{"compound": "Na6MnTe4", "space_group": "P63mc", "method": "r²SCAN", "mean atomic volume [A^3/atom]": 30.6, "experimental value": "volume 31.36 Å³/atom (diffraction)"}
{"compound": "VFeKO4", "space_group": "Cc", "method": "r2SCAN+U", "mean atomic volume [A^3/atom]": 16.8}